Calculated properties

formula, space group, case, functional, remark, result, expt.
Sr4SbAsBr2, P2_1/m, -, hybrid DFT (HSE06), -, mean distance from the As site to its 6 nearest neighbours 3.084 Å, -
ScMnAsO, P4/nmm, spins up-up-down-down, HSE03, -, net magnetic moment 0.0 μB/atom, -
Y3InAlN5, R3m, -, hybrid DFT (HSE06), -, calculated smallest direct gap 2.488 eV, -
Ti2In, Cmcm, -, DFT (r2SCAN), -, density of states within about 0.2 eV of the Fermi level 0.858 states/eV per atom, -
Cs2TiBr4I2, Immm, -, DFT (r2SCAN), -, hole mass (harmonic mean over directions) 1.071 m_e, -
PuCo3, R-3m, +1% biaxial strain in the (0001) plane, PET-OMat-S (machine-learned potential), -, "energy relative to the unstrained cell 2.474 meV/atom; mean in-plane stress, positive in tension 2.705 GPa", -
W2IrCo2Si4, P3m1, -, SCAN, -, density of states within about 0.2 eV of the Fermi level 0.588 states/eV per atom, -
SrPb5Se6, C2/m, -, hybrid DFT (HSE06), -, formation energy -0.9 eV/atom, -
ordered KAlSe1.5S0.5, Pm, on the lattice of Rb2Al2Se3S, DFT (PBEsol), -, median energy of the optical transitions 6.188 eV, -
NiAs-type NbS, P63/mmc, -, DFT (PBEsol), -, volume 15 Å³/atom, volume 15.42 Å³/atom (diffraction)
CuAs2PtO6, R3, -, DFT (PBEsol), -, calculated band gap 0.0 eV, -
ordered Mg0.2Cd0.4Zn0.4O, Cm, -, DFT (LDA), -, volume 13 Å³/atom, -
Ag3InSb2, Cmcm, -, DFT (r2SCAN), -, volume 24 Å³/atom, -
CdAg3, P6_3/mmc, +1.5% biaxial strain in the (0001) plane, hybrid DFT (HSE06), -, calculated band gap 0.0 eV, -
ordered AlAs0.25Sb0.75, R3m, -, TPSS, doubtful: it includes the strain energy of another functional's geometry, formation energy -0.2 eV/atom, -
Ga2Al4N3P3, Cm, -1% biaxial strain in the (100) plane, hybrid DFT (HSE06), -, "calculated smallest direct gap 1.190 eV; energy relative to the unstrained cell 2.538 meV/atom; mean in-plane stress, positive in tension -2.632 GPa", -
Ca2PbBr6, P-31m, -, r2SCAN+D3(BJ), -, volume 33 Å³/atom, -
MnCu2TeO6, R3, -, hybrid DFT (HSE06), -, largest spin moment on one atom 3.620 μB, -
δ-TiH2, Fm-3m, -, DFT (r2SCAN), -, lattice constant a 4.409 Å; density 3.865 g/cm³; mean distance to the nearest neighbour 1.909 Å; shortest distance from Ti to its first shell of neighbours 1.909 Å; longest distance from Ti to its first shell of neighbours 1.909 Å, "a = 4.454 Å (CaF2 type), density 3.752 g/cm³ (fcc)"
C5H9NO6S, P-1, +3% uniaxial strain along [001], HSE06+D3, -, "calculated smallest direct gap 4.723 eV; energy relative to the unstrained cell 0.312 meV/atom; uniaxial stress, positive in tension 0.769 GPa", -
Y3Se2S2, C2/m, -, MACE-MPA-0 (machine-learned potential), -, shear modulus (Hill average) 21.34 GPa; Young's modulus (Hill average) 56.20 GPa; Poisson's ratio (Hill average) 0.317; longitudinal speed of sound in a polycrystal 4.315 km/s; transverse speed of sound in a polycrystal 2.234 km/s; elastic Debye temperature 247.8 K, -
NiB, Cmcm, -, r2SCAN+rVV10, -, density of states within about 0.2 eV of the Fermi level 0.269 states/eV per atom; mean Fermi velocity 4.824 10⁵ m/s, -
Zr8Nb, I4/mmm, -, DFT (PBEsol), -, density of states within about 0.2 eV of the Fermi level 1.417 states/eV per atom; shear modulus (Hill average) 26.19 GPa; Young's modulus (Hill average) 72.17 GPa; elastic constant C11 125.7 GPa; elastic constant C12 97.39 GPa; elastic constant C13 76.37 GPa, -
Be4Hg3S6Se, R3m, -, DFT (r2SCAN), -, formation energy -0.6 eV/atom, -
NbFe2Pd8, C2/m, -, DFT (PBEsol), -, lattice constant a 13.81 Å; lattice constant b 3.884 Å; lattice constant c 6.109 Å; density 11.15 g/cm³; mean distance to the nearest neighbour 2.656 Å; β of the conventional cell 106.3 °, -
La2ScO2, I4/mmm, -, HSEsol+SOC, -, volume 27 Å³/atom, -
CdGeAl2O5, P3m1, -, MS2, doubtful: it includes the strain energy of another functional's geometry, formation energy -1.8 eV/atom, -
Pb3ZnSTe3, R3m, -, EV93, -, extinction coefficient at 193 nm 1.802; long-wavelength refractive index (mean over directions) 2.772, -
TaMoNiAl, F-43m, -, EAM (force field), -, longitudinal speed of sound in a polycrystal 4.084 km/s; transverse speed of sound in a polycrystal 1.792 km/s; elastic Debye temperature 240.7 K, -
Sc2MnAgC, P4/mmm, -, DFT (PBEsol), not the ground state, elastic constant C11 249.6 GPa; elastic constant C12 29.86 GPa; elastic constant C13 45.01 GPa; elastic constant C33 184.7 GPa; elastic constant C44 55.05 GPa; Poisson's ratio (Hill average) 0.233, -
wurtzite indium monoarsenide, -, -, DFT (LDA), doubtful: it includes the strain energy of another functional's geometry, formation energy -0.2 eV/atom, "InAs (F-43m): formation enthalpy -58.6 kJ/mol, or -0.304 eV/atom (298 K)"
ZrPd2Sb, P6_3/mmc, -, r2SCAN+rVV10, -, density of states within about 0.2 eV of the Fermi level 0.570 states/eV per atom, -